Simulation summary

r²SCAN with independent particles and HSE06's gap, at long wavelengths predicts that rock-salt magnesium oxide (r²SCAN-relaxed geometry) has a refractive index of 1.68 and a birefringence magnitude of 0.000. Experimentally, it has a refractive index of 1.74 (periclase, visible light).
revPBE+D3 predicts that corundum-type Ta2Mg4O9 has a mean atomic volume of 10.8 A^3/atom. In the lab, it shows a volume of 10.82 Å³/atom (diffraction).
r²SCAN, at 300 K with vibrations gives CuSiO3·H2O (R-3) a mean atomic volume of 10.0 A^3/atom. In the lab, it shows a volume of 9.34 Å³/atom (diffraction).
HISS gives Ho2Ba3P4S16 (Pbcn) (r²SCAN-relaxed geometry) (remark: 4f levels left out) a calculated VBM–CBM gap of 3.86 eV.
B3LYP gives V2NaO5 (Pmmn) a lattice parameter along the a axis of 3.599 Å, a b of 11.322 Å and a unit-cell edge length c of 5.078 Å. Experimentally, it has a = 3.611, b = 11.303, c = 4.753 Å (diffraction, on the paper's own axes).
rVV10 gives hexagonal La2O2S (P-3m1) a lattice parameter along the a axis of 4.084 Å and a unit-cell edge length c of 6.998 Å. In experiments on La2O2S (P-3m1), a = 4.051, c = 6.943 Å (A-type rare earth oxide).
HSEsol predicts that InSmBa2Se5 (Cmc21) has an E_f of -1.87 eV atom⁻¹.
r²SCAN+D3 predicts that Cu2ZnSnSe4 (I-42m) has a mean atomic volume of 22.7 A^3/atom. When it is measured, the volume is 22.93 Å³/atom (diffraction).